MoOS(110) surface (F-43m), thickness t = 7.8 Å
functional: PBE
mean distance to the nearest neighbour: 2.070 Å
distance between the film's outermost nuclei: 7.740 Å
shortest distance between two atoms: 1.868 Å

Li2Na5AgO4 (C2/m)
functional: MACE-MPA-0 (machine-learned potential)
remark: doubtful: the cell and its end members may not have kept one structure
energy of mixing from LiAg3O2 and LiNa3O2 in the Ibam structure: -52.23 meV/atom

ordered Mg0.5Zn0.5O (R-3m), substitutional bismuth on the zinc site (Bi_Zn), on 1 of 8 sublattice sites
functional: PBEsol
substitution energy: 4.1 eV

FeCu (P4/mmm)
functional: PET-OMat-S (machine-learned potential)
volume: 12 Å³/atom

rocksalt VC(001) surface, thickness t = 14.4 Å
functional: revPBE
remark: doubtful: it includes the strain energy of another functional's geometry
surface energy: 1.0 J/m2
lab value: VC (Fm-3m): mean surface energy 1.35 J/m²

NiTi2 (Fm-3m)
functional: AM05
remark: doubtful: it includes the strain energy of another functional's geometry
energy of formation: 0.1 eV/atom
lab value: NiTi2 (Fd-3m): formation enthalpy -75.8 kJ/mol (give or take 0.018, by solution calorimetry)

ordered AlAs0.5Sb0.5 (R3m), substitutional magnesium on the aluminum site (Mg_Al) (next to 3 As and 1 Sb), on 1 of 14 sublattice sites
functional: PBE
lattice constant a: 4.215 Å
lattice constant c: 21.02 Å
mean distance from the doped site to its 4 nearest neighbours: 2.684 Å
change in volume per atom: 0.562 %

Ti2Pt2GeSi (R3m)
functional: PET-OMat-S (machine-learned potential)
elastic constant C44: 55.88 GPa
Poisson's ratio (Hill average): 0.325
longitudinal speed of sound in a polycrystal: 5.106 km/s
transverse speed of sound in a polycrystal: 2.599 km/s
elastic Debye temperature: 334.1 K